Within GGA-PBEsol, the (001) surface of rock-salt ScS in Fm-3m (15.4 Å film) is found to have an electron work function of 2.94 eV.
Within PET-OMat-S (machine-learned potential), In substituting for Ge in Si7Ge in Cm (1 in 4) is found to have a ΔE_sub of 1.29 eV.
Within GGA-PBEsol, Nb3C2I in P-3m1, #164 is found to have a ΔHf of -0.46 eV/atom.
V_Mn⁰ in indium manganese oxide InMnO3 in P63/mmc, #194 (relative to the pure elements, supercell of 30 atoms) was studied in vdW-DF (remark: not the ground state; doubtful: it includes the strain energy of another functional's geometry), where its energy of formation equals 3.47 eV.
V_Se⁰ (next to 3 Ta) in tantalum tungsten selenide TaWSe4 in P-6m2, #187 (relative to the pure elements, supercell of 24 atoms) was studied in DFT-LDA (remark: doubtful: it includes the strain energy of another functional's geometry), where its energy of formation equals 3.16 eV.
The (10-10) face of ordered Zr0.5Ti0.5 in P-3m1, #164 (thickness t = 10.5 Å) was studied in GGA-PBE, where its average DOS within approximately ±0.2 eV of the Fermi level equals 1.483 states/eV per atom.
Within GGA-PBE, the (010) surface of HfSnO4 in Cmmm (10.3 Å film) is found to have a computed minimum direct band gap of 1.293 eV.
A (0001) slab of aluminum (Al) (≈12 Å thick, Al → Fe substitution at the outermost Al sites) was studied in WC, where its average DOS within approximately ±0.2 eV of the Fermi level equals 1.128 states/eV per atom, its electron spin polarization in an energy window around EF equals -56.49 % and its maximum site-projected spin moment equals 2.605 μB.
Within GGA-PBE, the (110) surface of NbP in I41md (4.7 Å film) is found to have an electron work function of 4.66 eV.
The (111) face of CaF2-type cobalt disilicide (thickness t = 6.2 Å) was studied in GGA-PBEsol, where its surface energy γ equals 1.64 J/m^2.
wurtzite GaSb in P63mc was studied in PBE+D3(BJ) (remark: doubtful: the gap is so narrow that the bands may be crossed or inverted), where its computed minimum direct band gap equals 0.143 eV. Experiment gives GaSb (P63mc) a band gap of 0.84 eV (nanostructure, monochromated valence EELS onset).
W substituting for Zr in HfZrAl in Ima2 (25% W) was studied in GGA-PBE, where its average DOS within approximately ±0.4 eV of the Fermi level equals 0.752 states/eV per atom.
Within MACE-MPA-0 (machine-learned potential), Zn_Si⁰ in zinc silicate (Zn2SiO4) in I-42d, #122 (relative to the pure elements, supercell of 28 atoms) is found to have an energy of formation of 7.71 eV.
Within PW91, the (010) face of intermetallic W3Ag in Cmmm, #65 (thickness t = 8.8 Å) is found to have an average DOS within approximately ±0.2 eV of the Fermi level of 0.832 states/eV per atom.
Within GGA-PBEsol, Rb2BiAsO6 in Fm-3m, #225 (remark: doubtful) is found to have a bulk modulus of 75 GPa.
A sheet of Hf2ZrSe6 was studied in GGA-PBE, where its computed energy gap equals 0.43 eV.